First-principles data

* MnPdGe (Pnma): DFT (r2SCAN) mean atomic volume 15.5 Å³/atom; vs measured: MnPdGe (P-62m): volume 15.17 Å³/atom (diffraction)
* Sr3La2YTe6 (No. 12): r2SCAN+rVV10 mean atomic volume 34.1 Å³/atom
* SrSeF (Immm): DFT (r2SCAN) mean atomic volume 22.2 Å³/atom
* Mg2WPd9 (P4/mmm): DFT (r2SCAN) mean atomic volume 15.1 Å³/atom
* Pb2PaVO6 (No. 14): DFT (r2SCAN) mean atomic volume 14.3 Å³/atom
* Sc6PtAu5 (No. 71): DFT (r2SCAN) mean atomic volume 19.1 Å³/atom
* C6H7ClN2O2 (No. 2): r2SCAN+rVV10 mean atomic volume 9.8 Å³/atom; vs measured: volume 10.64 Å³/atom (293 K, diffraction)
* Ca2Pd3GaSi4 (P-4m2): DFT (r2SCAN) mean atomic volume 17.5 Å³/atom
* Sc6AgAl3 (P21/m): DFT (r2SCAN) mean atomic volume 20.6 Å³/atom
* Ba2CuPoO6 (No. 225): DFT (r2SCAN) mean atomic volume 14.1 Å³/atom
* Hf2VCo3 (No. 166): DFT (r2SCAN) mean atomic volume 13.8 Å³/atom
* Ag2BiScS4 (P2/m): DFT (r2SCAN) mean atomic volume 20.9 Å³/atom